* Mo$_{3}$S$_{4}$Se$_{2}$ (P3m1): r2SCAN+rVV10 ρ 5.636 g/cm^3, average nearest-neighbor distance 2.445 angstrom, unit-cell edge length a 3.236 angstrom, lattice constant c 18.65 angstrom, avg. NN distance at the Mo site (6 neighbors) 2.462 angstrom
* Al$_{5}$Rh (P4/mmm): r2SCAN ρ 4.326 g/cm^3, average nearest-neighbor distance 2.704 angstrom, unit-cell edge length a 2.848 angstrom, lattice constant c 11.25 angstrom, avg. NN distance at the Rh site (12 neighbors) 2.664 angstrom
* LaB$_{2}$C$_{2}$ (I4/mcm): r2SCAN ρ 5.271 g/cm^3, average nearest-neighbor distance 1.795 angstrom, unit-cell edge length a 5.389 angstrom, lattice constant c 8.009 angstrom, avg. NN distance at the La site (16 neighbors) 2.869 angstrom
* Pt$_{4}$LaIn (F$\bar{4}$3m): r2SCAN ρ 15.06 g/cm^3, average nearest-neighbor distance 2.867 angstrom, unit-cell edge length a 7.698 angstrom, avg. NN distance at the In site (16 neighbors) 3.225 angstrom
* ordered Sn$_{0.25}$Si$_{0.25}$Ge$_{0.5}$ (Pm): r2SCAN ρ 4.850 g/cm^3, average nearest-neighbor distance 2.455 angstrom, unit-cell edge length a 7.157 angstrom, b 4.132 angstrom, lattice constant c 7.170 angstrom, angle β between the conventional lattice vectors a and c 109.4 °
* Ga$_{4}$TeSe$_{2}$S (Pm): r2SCAN+D3(BJ) ρ 4.846 g/cm^3, average nearest-neighbor distance 2.428 angstrom, unit-cell edge length a 6.542 angstrom, b 3.799 angstrom, lattice constant c 8.511 angstrom, angle β between the conventional lattice vectors a and c 105.0 °
* Sr2CaInN3 (P4/mmm): r2SCAN ρ 4.592 g/cm^3, average nearest-neighbor distance 2.275 angstrom, unit-cell edge length a 3.733 angstrom, lattice constant c 9.657 angstrom, avg. NN distance at the In site (2 neighbors) 1.995 angstrom
* ZnAg$_{2}$GeS$_{4}$ (Pc): HSE06 ρ 4.574 g/cm^3, average nearest-neighbor distance 2.322 angstrom, unit-cell edge length a 6.498 angstrom, b 6.697 angstrom, lattice constant c 10.32 angstrom, angle β between the conventional lattice vectors a and c 128.8 °; vs measured: ZnAg2GeS4 (tetragonal): density 4.6799 g/cm³ (calculated from X-ray lattice parameters)
* Ga$_{2}$MnO$_{4}$ (I$\bar{4}$): HSE06 ρ 4.485 g/cm^3, average nearest-neighbor distance 1.875 angstrom, unit-cell edge length a 4.746 angstrom, lattice constant c 8.493 angstrom, avg. distance from O to its 3 NNs 1.921 angstrom
* Nb$_{2}$WTaC$_{4}$ (Pmm2): r2SCAN ρ 11.04 g/cm^3, average nearest-neighbor distance 2.222 angstrom, unit-cell edge length a 3.008 angstrom, b 5.719 angstrom, lattice constant c 5.233 angstrom, avg. NN distance at the Nb site (6 neighbors) 2.274 angstrom
* Sn$_{2}$ZrHf$_{3}$C$_{2}$ (P3m1): r2SCAN ρ 10.53 g/cm^3, average nearest-neighbor distance 2.479 angstrom, unit-cell edge length a 3.347 angstrom, lattice constant c 14.44 angstrom, avg. NN distance at the Sn site (12 neighbors) 3.207 angstrom
* MnLuNO (P4/mmm): r2SCAN (remark: not the ground state) ρ 8.849 g/cm^3, average nearest-neighbor distance 2.213 angstrom, unit-cell edge length a 3.320 angstrom, lattice constant c 4.426 angstrom, avg. NN distance at the Mn site (6 neighbors) 2.303 angstrom
* Sm2SbO2 (I4/mmm): PBEsol ρ 7.481 g/cm^3, average nearest-neighbor distance 2.505 angstrom, unit-cell edge length a 3.874 angstrom, lattice constant c 13.44 angstrom, avg. NN distance at the Sm site (4 neighbors) 2.250 angstrom; vs measured: a = 3.922 Å (single crystal, 293 K, single-crystal X-ray diffraction)
* Al$_{2}$PtIr (Cmme): r2SCAN ρ 12.87 g/cm^3, average nearest-neighbor distance 2.571 angstrom, unit-cell edge length a 5.339 angstrom, b 8.117 angstrom, lattice constant c 5.254 angstrom, avg. distance from Pt to its 12 NNs 2.752 angstrom
* HgCa$_{2}$Si (Fm$\bar{3}$m): r2SCAN ρ 5.146 g/cm^3, average nearest-neighbor distance 3.187 angstrom, unit-cell edge length a 7.359 angstrom, avg. NN distance at the Si site (8 neighbors) 3.187 angstrom
* Zn$_{6}$S$_{5}$Se (C2/m): r2SCAN ρ 5.249 g/cm^3, average nearest-neighbor distance 2.500 angstrom, unit-cell edge length a 6.255 angstrom, b 10.84 angstrom, lattice constant c 6.250 angstrom, angle β between the conventional lattice vectors a and c 109.5 °